Relaxed structures from a DFT study of vanadium (V, which isn't a vacancy) on Ti's site in BaTiO3 (P4mm)

They can include metastable forms and reference structures, such as a clean host or a free molecule. Learned potentials proposed many of the starting structures, and made any amorphous part.

A periodic cell (Ba26O78Ti25V, atomic moments summing to 0.9 μB), relaxed in r2SCAN:
130
Lattice="11.9159 3.972 0 0 11.9159 -4.1134 3.972 0 12.3402" pbc="T T T"
Ti 9.915 9.924 -2.151
Ti 1.97 9.938 -2.141
Ti 5.946 9.926 -2.148
Ti 9.911 13.899 -2.147
O 1.977 7.939 -1.997
O 5.953 7.937 -1.996
O 3.969 9.921 -1.999
O 7.94 9.919 -1.998
O 11.91 9.921 -1.995
O 1.973 11.916 -1.991
O 5.956 11.906 -1.999
O 9.92 11.908 -1.998
O 7.937 13.895 -2
O 11.905 13.892 -1.997
Ba 3.97 3.972 -0.012
Ba 7.933 3.968 -0.013
Ba 3.962 7.942 -0.019
Ba 7.934 7.939 -0.016
Ba 11.9 7.944 -0.012
Ba 3.958 11.909 -0.028
Ba 7.937 11.911 -0.025
Ba 11.904 11.912 -0.02
O 5.943 1.981 0.118
O 1.979 5.948 0.12
O 5.951 5.956 0.122
O 9.931 5.955 0.128
O 1.977 9.929 0.118
O 5.951 9.927 0.122
O 9.922 9.924 0.121
O 9.919 13.899 0.121
O 1.981 1.984 0.221
V 1.968 1.976 1.96
Ti 5.927 1.98 1.962
Ti 1.976 5.933 1.965
Ti 5.947 5.954 1.966
Ti 9.927 5.954 1.972
Ti 1.974 9.918 1.961
Ti 5.946 9.926 1.962
Ti 9.919 9.924 1.963
Ti 9.917 13.899 1.96
O 3.97 1.98 2.12
O 1.976 3.974 2.12
O 5.956 3.975 2.115
O 9.918 3.966 2.118
O 3.972 5.962 2.114
O 7.945 5.96 2.116
O 11.915 5.954 2.124
O 1.978 7.947 2.113
O 5.953 7.947 2.119
O 9.92 7.948 2.119
O 3.965 9.93 2.116
O 7.936 9.933 2.117
O 11.907 9.936 2.113
O 5.949 11.918 2.114
O 9.919 11.918 2.117
O 11.909 13.902 2.116
Ba 3.961 3.967 4.084
Ba 7.932 3.969 4.088
Ba 11.906 3.966 4.09
Ba 3.962 7.943 4.09
Ba 7.932 7.944 4.093
Ba 11.908 7.94 4.087
Ba 3.953 11.905 4.085
Ba 7.941 11.905 4.089
Ba 11.906 11.914 4.089
O 1.979 1.983 4.211
O 5.947 1.981 4.224
O 5.949 5.959 4.237
O 9.923 5.956 4.235
O 5.947 9.935 4.245
O 9.921 9.928 4.237
O 13.894 9.927 4.231
O 9.915 13.9 4.239
O 13.893 13.902 4.238
Ti 5.944 1.98 6.061
Ti 5.943 5.954 6.077
Ti 9.917 5.954 6.077
Ti 13.891 5.951 6.061
Ti 5.944 9.925 6.084
Ti 9.92 9.925 6.078
Ti 13.889 9.925 6.072
Ti 9.92 13.897 6.079
Ti 13.89 13.899 6.081
O 3.963 1.984 6.22
O 7.934 1.987 6.226
O 5.949 3.97 6.227
O 9.921 3.973 6.229
O 13.894 3.975 6.223
O 3.964 5.957 6.227
O 7.937 5.957 6.228
O 11.913 5.957 6.223
O 5.948 7.944 6.236
O 9.922 7.942 6.23
O 13.894 7.939 6.221
O 3.965 9.931 6.234
O 7.937 9.93 6.233
O 11.911 9.929 6.227
O 5.95 11.927 6.245
O 9.92 11.915 6.232
O 13.894 11.914 6.227
O 11.907 13.9 6.23
Ba 3.956 3.976 8.199
Ba 7.94 3.978 8.203
Ba 11.907 3.969 8.203
Ba 3.96 7.937 8.212
Ba 7.933 7.938 8.212
Ba 11.907 7.939 8.204
Ba 7.939 11.905 8.217
Ba 11.908 11.912 8.21
Ba 15.87 15.878 8.218
O 5.947 1.982 8.329
O 9.922 9.925 8.348
O 13.893 9.922 8.347
O 13.894 13.899 8.348
O 5.949 5.948 8.354
O 9.925 5.954 8.35
O 13.901 5.955 8.354
O 5.948 9.934 8.354
Ti 5.947 1.982 10.142
Ti 5.944 5.958 10.195
Ti 9.919 5.955 10.193
Ti 13.889 5.954 10.195
O 9.92 3.969 10.346
O 13.897 3.97 10.347
O 7.938 5.951 10.345
O 11.914 5.952 10.345
O 13.899 7.938 10.346
O 3.979 1.982 10.356
O 7.925 1.983 10.353
O 5.95 3.956 10.356

A periodic cell (Ba26O78Ti25V, charge +1), relaxed in r2SCAN:
130
Lattice="11.9159 3.972 0 0 11.9159 -4.1134 3.972 0 12.3402" pbc="T T T"
Ti 5.951 9.929 -2.152
Ti 9.92 9.922 -2.153
Ti 1.977 9.861 -2.145
Ti 9.903 13.899 -2.146
O 5.951 7.95 -1.996
O 1.986 7.977 -2.001
O 7.944 9.935 -1.997
O 11.923 9.937 -1.993
O 3.967 9.952 -1.996
O 5.962 11.923 -1.999
O 9.938 11.928 -1.994
O 2.022 12.054 -1.999
O 7.954 13.913 -2
O 11.941 13.937 -1.996
Ba 3.97 3.972 -0.019
Ba 7.925 3.964 -0.025
Ba 7.926 7.948 -0.025
Ba 3.971 7.953 -0.026
Ba 11.894 7.951 -0.02
Ba 3.964 11.93 -0.036
Ba 7.936 11.916 -0.024
Ba 11.901 11.922 -0.026
O 5.95 1.986 0.124
O 1.985 5.942 0.135
O 5.948 5.959 0.13
O 9.944 5.958 0.136
O 1.986 9.942 0.115
O 5.953 9.93 0.126
O 9.929 9.925 0.127
O 9.931 13.902 0.119
O 1.995 1.987 0.159
V 1.942 1.984 1.897
Ti 5.928 1.981 1.96
Ti 1.95 6.022 1.973
Ti 5.888 5.955 1.968
Ti 9.826 5.954 1.977
Ti 5.939 9.93 1.962
Ti 9.904 9.929 1.965
Ti 1.975 9.982 1.957
Ti 9.921 13.907 1.956
O 3.964 1.991 2.102
O 2.02 3.844 2.115
O 5.965 3.979 2.119
O 9.953 3.99 2.125
O 3.975 5.94 2.119
O 7.97 5.958 2.11
O 12.062 5.96 2.103
O 1.986 7.904 2.108
O 5.956 7.935 2.122
O 9.953 7.928 2.123
O 3.965 9.916 2.117
O 7.949 9.917 2.116
O 11.935 9.897 2.117
O 5.956 11.907 2.118
O 9.94 11.902 2.113
O 7.948 13.893 2.109
O 11.925 13.89 2.113
O 13.901 15.868 2.127
Ba 3.959 3.955 4.085
Ba 7.93 3.962 4.099
Ba 11.922 3.98 4.083
Ba 3.968 7.946 4.103
Ba 7.933 7.947 4.102
Ba 11.923 7.936 4.087
Ba 3.964 11.907 4.098
Ba 7.948 11.905 4.087
Ba 11.904 11.918 4.097
O 5.949 1.982 4.23
O 5.957 5.956 4.232
O 9.946 5.956 4.218
O 5.953 9.931 4.244
O 9.931 9.925 4.235
O 13.901 9.915 4.222
O 9.924 13.901 4.239
O 13.897 13.896 4.238
O 1.989 1.983 4.281
Ti 5.943 1.978 6.071
Ti 5.947 5.947 6.07
Ti 9.93 5.959 6.068
Ti 13.895 5.975 6.089
Ti 5.952 9.917 6.082
Ti 9.927 9.926 6.073
Ti 13.892 9.926 6.069
Ti 9.922 13.895 6.075
Ti 13.893 13.9 6.079
O 3.977 1.979 6.242
O 5.957 3.969 6.228
O 9.934 3.966 6.223
O 3.973 5.957 6.226
O 7.949 5.954 6.218
O 11.912 5.953 6.237
O 5.955 7.945 6.236
O 9.932 7.939 6.224
O 13.9 7.948 6.24
O 3.97 9.931 6.232
O 7.943 9.928 6.227
O 11.918 9.928 6.224
O 5.955 11.928 6.233
O 9.926 11.917 6.227
O 13.898 11.914 6.226
O 11.908 13.903 6.229
Ba 3.962 3.973 8.205
Ba 7.95 3.972 8.194
Ba 11.906 3.973 8.212
Ba 3.96 7.937 8.206
Ba 7.945 7.935 8.199
Ba 11.908 7.942 8.21
Ba 7.947 11.903 8.207
Ba 11.911 11.917 8.206
Ba 15.867 15.872 8.207
O 5.958 1.982 8.328
O 5.956 5.953 8.356
O 9.925 5.957 8.353
O 13.901 5.955 8.363
O 5.958 9.949 8.357
O 9.928 9.93 8.35
O 13.899 9.93 8.351
O 13.9 13.906 8.353
Ti 5.954 1.96 10.144
Ti 5.953 5.906 10.187
Ti 9.921 5.955 10.189
Ti 13.893 5.954 10.198
O 7.928 1.989 10.344
O 5.956 3.973 10.344
O 9.922 3.976 10.342
O 13.899 3.973 10.347
O 7.935 5.966 10.346
O 13.902 7.95 10.348
O 3.985 1.99 10.351
O 11.915 5.962 10.351

A periodic cell (Ba12O36Ti11V, charge +1), relaxed in HSE06 with forces of up to 0.17 eV/Å left:
60
Lattice="-3.972 -7.944 -4.1134 3.972 -7.944 4.1134 -7.944 3.972 4.1134" pbc="T T T"
Ti -6.103 -5.987 -2.169
O -1.965 -11.876 -2.009
O -3.909 -9.887 -1.995
O -5.905 -7.879 -1.994
O -1.927 -7.751 -1.987
O -7.904 -5.946 -2.016
O -3.753 -5.906 -1.987
O -1.938 -3.948 -1.994
Ba -3.994 -7.946 -0.031
Ba -7.953 -3.985 -0.045
Ba -3.995 -3.972 -0.021
O -1.957 -13.889 0.143
O -5.959 -9.926 0.096
O -1.975 -9.923 0.11
O -5.952 -5.951 0.125
O -9.919 -5.931 0.15
O -5.972 -1.983 0.148
O -1.973 -1.976 0.13
O -1.968 -5.949 0.153
Ti -6.025 -9.963 1.875
Ti -2.05 -9.962 1.92
Ti -6.025 -5.992 1.934
Ti -2.048 -5.998 1.936
V -9.982 -2.063 1.919
Ti -6.034 -2.012 1.946
Ti -2.051 -2.031 1.938
Ti -9.985 -6.097 1.953
O -5.933 -11.875 2.117
O -1.948 -11.904 2.113
O -7.879 -9.914 2.117
O -3.922 -9.928 2.096
O 0.045 -9.935 2.109
O -5.934 -7.929 2.105
O -1.962 -7.931 2.108
O 2.01 -7.905 2.112
O -7.913 -5.939 2.109
O -3.929 -5.95 2.104
O 0.052 -5.95 2.124
O -5.953 -3.949 2.114
O -1.957 -3.93 2.112
O -3.933 -1.963 2.099
O -7.934 -1.947 2.122
O -5.944 0.029 2.121
Ba -7.964 -7.953 4.073
Ba -0.034 -7.975 4.069
Ba -3.983 -7.947 4.058
Ba -7.952 -3.99 4.082
Ba -4.015 -3.994 4.053
Ba -0.036 -3.992 4.069
Ba -7.973 -0.029 4.073
Ba -4.003 -0.023 4.061
O -5.953 -5.97 4.248
O -5.924 -9.909 4.344
O -1.992 -5.952 4.256
O -5.951 -1.99 4.251
Ti -6.024 -6.045 6.055
Ti -2.083 -5.99 6.054
Ti -6.024 -2.082 6.059
O -3.932 -5.936 6.227
Ba -4.015 -4.008 8.179

A periodic cell (Ba12O36Ti11V, net moment 1 μB), relaxed in HSE06 with forces of up to 0.12 eV/Å left:
60
Lattice="-3.972 -7.944 -4.1134 3.972 -7.944 4.1134 -7.944 3.972 4.1134" pbc="T T T"
Ti -5.97 -5.965 -2.174
O -1.975 -11.905 -1.998
O -3.969 -9.935 -2.011
O -5.956 -7.947 -2.007
O -1.984 -7.947 -1.989
O -7.915 -5.951 -2.002
O -3.963 -5.959 -1.991
O -1.982 -3.952 -1.989
Ba -3.973 -7.937 -0.061
Ba -7.947 -3.98 -0.039
Ba -3.981 -3.976 -0.05
O -1.975 -13.897 0.14
O -5.956 -9.931 0.111
O -1.989 -9.929 0.14
O -5.958 -5.964 0.141
O -1.981 -5.957 0.119
O -9.924 -5.949 0.142
O -5.964 -1.983 0.142
O -1.984 -1.982 0.125
Ti -5.979 -9.935 1.888
Ti -2.013 -9.937 1.938
Ti -9.955 -5.958 1.94
Ti -5.988 -5.966 1.938
Ti -2.015 -5.963 1.923
V -9.946 -1.997 1.941
Ti -5.99 -1.996 1.94
Ti -2.009 -1.99 1.926
O -5.94 -11.894 2.125
O -1.98 -11.899 2.117
O -7.907 -9.927 2.118
O -3.965 -9.924 2.117
O 0.011 -9.92 2.109
O -5.944 -7.955 2.125
O -1.978 -7.931 2.112
O 2 -7.928 2.116
O -7.922 -5.964 2.112
O -3.95 -5.963 2.103
O 0.022 -5.955 2.102
O -5.947 -3.981 2.112
O -1.981 -3.973 2.103
O -7.92 -1.988 2.121
O -3.962 -1.99 2.103
O -5.944 0.014 2.112
Ba -7.96 -7.944 4.073
Ba -3.972 -7.938 4.074
Ba -0.01 -7.943 4.07
Ba -7.954 -3.975 4.066
Ba -3.989 -3.982 4.064
Ba -0.003 -3.983 4.061
Ba -7.951 -0.005 4.066
Ba -3.991 0.002 4.062
O -5.953 -5.964 4.258
O -1.981 -5.95 4.254
O -5.948 -1.986 4.251
O -5.946 -9.924 4.361
Ti -5.988 -5.988 6.059
Ti -2.013 -5.965 6.052
Ti -5.983 -2.004 6.051
O -3.942 -5.949 6.223
Ba -3.984 -3.976 8.187

A periodic cell (Ba12O36Ti11V, charge -1, net moment 2 μB), relaxed in HSE06 with forces of up to 0.11 eV/Å left:
60
Lattice="-3.972 -7.944 -4.1134 3.972 -7.944 4.1134 -7.944 3.972 4.1134" pbc="T T T"
Ti -5.946 -5.96 -2.16
O -1.982 -11.946 -1.988
O -3.979 -9.958 -2.004
O -1.988 -8.052 -2.019
O -5.963 -7.952 -1.988
O -7.944 -5.957 -1.997
O -4.011 -5.961 -1.99
Ba -3.983 -7.959 -0.044
Ba -7.976 -3.955 -0.028
Ba -3.978 -3.968 -0.049
O -1.984 -9.941 0.137
O -9.931 -5.986 0.12
O -5.958 -5.953 0.135
O -1.987 -5.957 0.107
O -5.955 -1.98 0.137
O -1.989 -1.974 0.138
O -1.989 -13.901 0.151
O -5.951 -9.933 0.158
Ti -1.985 -9.939 1.938
Ti -5.98 -5.963 1.941
Ti -2.005 -5.968 1.923
Ti -9.949 -5.939 1.936
Ti -5.989 -1.991 1.944
Ti -2.003 -1.99 1.941
Ti -5.96 -9.936 1.985
V -9.938 -1.988 1.989
O -5.945 -11.922 2.108
O -1.991 -11.903 2.124
O 1.989 -11.807 2.094
O -7.933 -9.93 2.107
O -3.962 -9.926 2.112
O -0.014 -9.903 2.107
O -5.94 -7.93 2.107
O -1.992 -7.934 2.102
O 1.988 -7.907 2.125
O -7.918 -5.981 2.107
O -3.952 -5.957 2.099
O -0.008 -5.957 2.096
O -5.945 -3.971 2.109
O -1.991 -3.974 2.105
O -7.901 -1.983 2.119
O -3.957 -1.989 2.115
O -5.947 0.007 2.111
Ba -7.929 -11.897 4.081
Ba -7.922 -7.968 4.082
Ba -3.994 -7.959 4.08
Ba -0.002 -7.94 4.07
Ba -7.948 -3.979 4.065
Ba -3.968 -3.97 4.078
Ba -0.004 -3.974 4.073
Ba -7.946 0.01 4.069
Ba -3.974 -0.005 4.079
O -5.957 -9.929 4.196
O -1.979 -5.96 4.246
O -5.953 -5.927 4.23
O -5.955 -1.985 4.24
Ti -5.955 -5.981 6.048
Ti -5.968 -1.988 6.049
Ti -1.985 -5.963 6.055
O -3.957 -5.933 6.219

A periodic cell (Ba12O36Ti11V, charge -2, net moment 3 μB), relaxed in HSE06 with forces of up to 0.15 eV/Å left:
60
Lattice="-3.972 -7.944 -4.1134 3.972 -7.944 4.1134 -7.944 3.972 4.1134" pbc="T T T"
Ti -5.918 -5.958 -2.163
V -1.989 -5.959 -2.054
O -1.988 -11.951 -1.989
O -3.97 -9.961 -2
O -1.986 -8.06 -2.017
O -5.977 -7.947 -1.991
O -4.087 -5.953 -2.011
O -7.982 -5.949 -1.988
Ba -3.994 -7.969 -0.034
Ba -7.975 -3.952 -0.024
Ba -3.971 -3.964 -0.042
O -2.017 -13.898 0.13
O -5.95 -9.929 0.123
O -1.968 -9.942 0.132
O -9.935 -5.99 0.121
O -1.992 -5.962 0.126
O -5.97 -5.939 0.13
O -5.927 -1.984 0.109
O -1.982 -1.974 0.154
Ti -1.984 -9.94 1.947
Ti -5.971 -5.96 1.944
Ti -1.997 -5.968 1.932
Ti -9.949 -5.926 1.949
Ti -6.008 -1.991 1.938
Ti -2.016 -1.986 1.986
O -5.951 -11.932 2.09
O -2.007 -11.894 2.122
O 1.987 -11.799 2.099
O -7.961 -9.928 2.087
Ti -5.958 -9.94 2.076
O -3.944 -9.918 2.085
O -0.01 -9.901 2.102
O -5.941 -7.912 2.089
O -1.992 -7.939 2.11
O 1.984 -7.908 2.127
O -7.916 -5.981 2.114
O -3.962 -5.964 2.109
O -0.018 -5.962 2.098
O -5.926 -3.975 2.107
O -1.989 -3.986 2.111
O -7.835 -1.99 2.088
O -3.935 -1.997 2.12
O -5.937 0.002 2.108
O -5.957 -9.929 4.009
Ba -7.933 -11.896 4.089
Ba -7.923 -7.971 4.083
Ba -3.997 -7.965 4.087
Ba 0.009 -7.945 4.075
Ba -7.944 -3.978 4.066
Ba -3.954 -3.959 4.092
Ba -0.014 -3.96 4.083
Ba -7.952 0.014 4.071
Ba -3.96 -0.017 4.09
O -1.987 -5.974 4.24
O -5.954 -5.925 4.229
O -5.964 -1.985 4.239
Ti -5.946 -5.989 6.06
Ti -1.964 -5.968 6.059
Ti -5.959 -1.983 6.058
O -3.963 -5.932 6.229

A periodic cell (Ba12O36Ti11V, charge -3), relaxed in HSE06 with forces of up to 0.11 eV/Å left:
60
Lattice="-3.972 -7.944 -4.1134 3.972 -7.944 4.1134 -7.944 3.972 4.1134" pbc="T T T"
Ti -5.917 -5.959 -2.162
O -1.99 -11.913 -2.028
O -3.963 -9.924 -2.003
O -1.984 -7.95 -2.048
O -5.962 -7.928 -2.039
O -7.973 -5.954 -1.996
O -4.018 -5.96 -2.026
O -1.983 -3.966 -2.047
O -5.966 -9.924 0.025
Ba -3.988 -7.963 -0.032
Ba -7.957 -3.959 -0.032
Ba -3.959 -3.962 -0.037
O -2.004 -13.889 0.103
O -1.974 -9.921 0.112
O -9.938 -5.956 0.107
O -1.991 -5.961 0.094
O -5.967 -5.939 0.112
O -5.953 -1.981 0.088
O -1.987 -1.986 0.109
Ti -1.976 -5.967 1.942
Ti -9.93 -5.935 1.946
Ti -5.992 -1.986 1.945
Ti -1.979 -9.935 1.955
Ti -5.949 -5.957 1.956
Ti -1.997 -1.992 2.032
O -1.992 -11.907 2.085
Ti -5.953 -9.934 2.102
O -3.957 -9.929 2.082
O -0.008 -9.936 2.109
O -5.958 -7.928 2.057
O -1.986 -7.94 2.082
O 1.98 -7.932 2.087
O -7.944 -5.955 2.115
O -3.978 -5.96 2.111
O -0.019 -5.952 2.112
O -5.956 -3.963 2.081
O -1.986 -3.976 2.074
V -9.925 -1.985 2.054
O -7.912 -1.988 2.081
O -3.971 -1.983 2.107
O -5.963 0.004 2.081
O -5.972 -9.927 4.02
Ba -3.985 -7.955 4.079
Ba 0.019 -7.957 4.078
Ba -7.925 -7.946 4.081
Ba -7.93 -3.979 4.076
Ba -3.955 -3.957 4.086
Ba -0.01 -3.953 4.08
Ba -7.945 0.011 4.083
Ba -3.953 -0.012 4.082
O -5.962 -5.953 4.218
O -1.997 -5.969 4.215
O -5.977 -1.979 4.22
Ti -5.942 -5.98 6.085
Ti -1.963 -5.962 6.055
Ti -5.952 -1.984 6.062
O -3.983 -5.96 6.229
O -1.991 -3.982 6.171
O -4.006 -1.984 6.202
Ba -3.967 -3.97 8.207

A periodic cell (Ba12O36Ti11V, charge -3, net moment 2 μB), relaxed in HSE06 with forces of up to 0.14 eV/Å left:
60
Lattice="-3.972 -7.944 -4.1134 3.972 -7.944 4.1134 -7.944 3.972 4.1134" pbc="T T T"
Ti -5.919 -5.956 -2.17
V -1.993 -5.961 -2.056
O -2.011 -11.932 -1.998
O -3.973 -9.948 -2.015
O -1.996 -8.055 -2.033
O -5.971 -7.936 -2.004
O -7.97 -5.973 -1.999
O -4.083 -5.961 -2.024
O -5.95 -9.926 0.014
Ba -3.985 -7.962 -0.049
Ba -7.968 -3.953 -0.039
Ba -3.96 -3.951 -0.04
O -2.017 -13.894 0.114
O -1.959 -9.939 0.11
O -9.935 -5.989 0.104
O -1.993 -5.961 0.119
O -5.968 -5.924 0.112
O -5.932 -1.983 0.094
O -1.98 -1.972 0.142
Ti -1.997 -9.94 1.937
Ti -5.952 -5.97 1.939
Ti -1.98 -5.973 1.938
Ti -9.931 -5.928 1.941
Ti -6.004 -1.988 1.935
Ti -2.006 -1.991 2.03
O -1.989 -11.909 2.105
O 1.976 -11.807 2.085
Ti -5.948 -9.927 2.084
O -3.871 -9.917 2.068
O -0.004 -9.908 2.101
O -1.978 -7.924 2.092
O 1.957 -7.916 2.113
O -5.942 -7.837 2.075
O -7.943 -5.96 2.095
O -3.961 -5.938 2.097
O -0.038 -5.949 2.1
O -5.933 -3.954 2.104
O -1.989 -3.978 2.099
O -7.842 -1.988 2.07
O -3.947 -1.989 2.107
O -5.945 -0.01 2.105
O -5.96 -9.927 4.01
Ba -7.922 -7.957 4.073
Ba -3.99 -7.955 4.081
Ba 0.013 -7.954 4.077
Ba -7.937 -3.976 4.062
Ba -3.959 -3.961 4.083
Ba -0.013 -3.965 4.071
Ba -7.956 0.015 4.07
Ba -3.962 -0.012 4.074
O -1.994 -5.984 4.22
O -5.959 -5.923 4.219
O -5.978 -1.981 4.223
Ti -5.95 -5.987 6.069
Ti -1.959 -5.945 6.053
Ti -5.934 -1.98 6.053
O -3.987 -5.953 6.217
O -1.987 -4.07 6.189
O -4.072 -1.983 6.191
Ba -3.971 -3.966 8.193

A periodic cell (Ba12O36Ti11V, charge -3, net moment 2 μB), relaxed in HSE06 with forces of up to 0.11 eV/Å left:
60
Lattice="-3.972 -7.944 -4.1134 3.972 -7.944 4.1134 -7.944 3.972 4.1134" pbc="T T T"
Ti -5.894 -5.962 -2.054
O -1.985 -11.954 -1.98
O -3.956 -9.964 -2.003
O -1.979 -8.059 -2.017
O -5.959 -7.963 -2.015
O -4.064 -5.955 -2.027
V -1.985 -5.961 -2.05
Ba -4.005 -7.965 -0.016
Ba -7.921 -7.949 -0.015
O -5.982 -5.946 -0.043
Ba -7.952 -3.975 -0.025
Ba -3.977 -3.962 -0.018
O -2.012 -13.892 0.142
O -1.966 -9.928 0.131
O -9.936 -5.982 0.121
O -1.99 -5.968 0.124
O -5.941 -1.951 0.088
O -1.979 -1.989 0.145
Ti -1.989 -5.965 1.943
Ti -6.003 -2 1.942
Ti -1.966 -9.937 1.959
O -5.952 -8.032 2.042
Ti -5.964 -5.951 2.024
Ti -9.944 -5.924 1.954
Ti -2.016 -1.984 2.041
O -1.989 -11.867 2.105
O 1.973 -11.805 2.092
Ti -5.943 -9.908 2.105
O -3.955 -9.939 2.076
O -0.018 -9.896 2.106
O -2.001 -7.934 2.103
O 1.971 -7.906 2.127
O -7.937 -5.988 2.11
O -3.963 -5.968 2.098
O -0.026 -5.962 2.101
O -1.999 -4.005 2.096
O -5.924 -3.884 2.08
O -7.84 -1.967 2.085
O -3.934 -1.972 2.11
O -5.951 0.031 2.116
O -4.034 1.995 2.103
O -5.955 -9.947 4.005
Ba -7.942 -7.983 4.101
Ba -3.984 -7.96 4.098
Ba 0.032 -7.934 4.096
Ba -7.934 -3.97 4.079
Ba 0 -3.973 4.095
Ba -3.949 -3.947 4.106
O -1.979 -2.019 4.129
Ba -7.95 0.02 4.084
O -2.003 -5.975 4.227
O -5.961 -5.931 4.229
O -5.967 -1.976 4.253
Ti -5.936 -5.989 6.082
Ti -1.948 -5.962 6.059
Ti -5.95 -1.979 6.084
O -3.996 -5.935 6.226
O -1.994 -4.01 6.195
O -3.997 -2.003 6.198
Ba -3.982 -3.957 8.211

A periodic cell (Ba12O36Ti11V, charge +1), relaxed in DD-RSH-CAM with forces of up to 0.20 eV/Å left:
60
Lattice="-3.972 -7.944 -4.1134 3.972 -7.944 4.1134 -7.944 3.972 4.1134" pbc="T T T"
Ti -6.119 -5.986 -2.171
O -1.97 -11.881 -2.013
O -3.896 -9.89 -1.992
O -5.911 -7.864 -1.994
O -1.913 -7.724 -1.981
O -7.916 -5.943 -2.02
O -3.726 -5.901 -1.985
O -1.929 -3.937 -1.99
Ba -3.994 -7.941 -0.041
Ba -7.957 -3.981 -0.045
Ba -3.996 -3.973 -0.031
O -5.962 -9.926 0.095
O -1.974 -9.927 0.115
O -5.959 -5.949 0.133
O -1.973 -1.972 0.145
O -1.964 -13.887 0.152
O -9.916 -5.934 0.168
O -1.963 -5.945 0.159
O -5.971 -1.981 0.16
Ti -6.028 -9.967 1.865
Ti -2.054 -9.967 1.916
Ti -6.022 -5.998 1.933
Ti -2.044 -6.001 1.93
V -9.978 -2.059 1.925
Ti -6.043 -2.015 1.949
Ti -2.058 -2.038 1.946
Ti -9.978 -6.103 1.962
O -5.934 -11.866 2.11
O -1.958 -11.904 2.11
O -7.877 -9.915 2.109
O -3.926 -9.925 2.086
O 0.041 -9.933 2.102
O -5.937 -7.931 2.099
O -1.967 -7.931 2.099
O 2.007 -7.901 2.11
O -3.927 -5.951 2.097
O 0.048 -5.952 2.12
O -7.906 -5.943 2.113
O -5.95 -3.946 2.111
O -1.962 -3.931 2.108
O -3.917 -1.967 2.095
O -7.917 -1.946 2.127
O -5.945 0.036 2.115
Ba -4.013 -4.001 4.05
Ba -7.963 -7.964 4.075
Ba -3.984 -7.952 4.053
Ba -0.036 -7.977 4.061
Ba -7.947 -3.987 4.084
Ba -0.042 -3.995 4.061
Ba -7.977 -0.029 4.07
Ba -4.008 -0.025 4.056
O -5.954 -5.973 4.258
O -1.997 -5.956 4.262
O -5.95 -1.992 4.255
O -5.918 -9.909 4.368
Ti -2.089 -5.996 6.048
Ti -6.023 -6.055 6.059
Ti -6.03 -2.087 6.054
O -3.936 -5.933 6.226
Ba -4.012 -4.01 8.181

A periodic cell (Ba12O36Ti11V, net moment 1 μB), relaxed in DD-RSH-CAM with forces of up to 0.12 eV/Å left:
60
Lattice="-3.972 -7.944 -4.1134 3.972 -7.944 4.1134 -7.944 3.972 4.1134" pbc="T T T"
Ti -5.972 -5.965 -2.178
O -1.975 -11.905 -2
O -3.966 -9.934 -2.013
O -5.955 -7.946 -2.009
O -1.984 -7.95 -1.988
O -7.914 -5.952 -2.002
O -3.964 -5.958 -1.989
O -1.982 -3.949 -1.988
Ba -3.973 -7.936 -0.066
Ba -3.981 -3.976 -0.054
Ba -7.948 -3.979 -0.042
O -1.976 -13.897 0.149
O -5.956 -9.931 0.117
O -1.988 -9.93 0.15
O -1.981 -5.957 0.13
O -1.984 -1.981 0.135
O -9.925 -5.95 0.151
O -5.96 -5.964 0.151
O -5.964 -1.983 0.15
Ti -5.978 -9.935 1.883
Ti -2.013 -9.938 1.935
Ti -9.956 -5.96 1.936
Ti -5.988 -5.967 1.934
Ti -2.016 -5.963 1.921
V -9.947 -1.997 1.943
Ti -5.989 -1.996 1.936
Ti -2.009 -1.99 1.923
O -5.942 -11.893 2.121
O -1.981 -11.899 2.115
O -7.904 -9.927 2.115
O -3.963 -9.924 2.115
O 0.013 -9.921 2.107
O -5.945 -7.955 2.121
O -1.979 -7.931 2.11
O 1.999 -7.926 2.114
O -7.921 -5.964 2.11
O -3.949 -5.962 2.103
O 0.024 -5.955 2.101
O -5.948 -3.981 2.11
O -1.981 -3.973 2.1
O -7.915 -1.988 2.123
O -3.96 -1.989 2.102
O -5.946 0.014 2.11
Ba -7.959 -7.944 4.07
Ba -3.974 -7.939 4.071
Ba -0.01 -7.943 4.066
Ba -7.955 -3.975 4.062
Ba -3.99 -3.982 4.06
Ba -0.003 -3.983 4.056
Ba -7.952 -0.005 4.062
Ba -3.991 0.002 4.058
O -5.953 -5.964 4.268
O -1.982 -5.95 4.263
O -5.947 -1.986 4.26
O -5.946 -9.924 4.378
Ti -2.014 -5.965 6.049
Ti -5.983 -2.004 6.047
Ti -5.989 -5.986 6.056
O -3.94 -5.95 6.222
Ba -3.984 -3.975 8.183
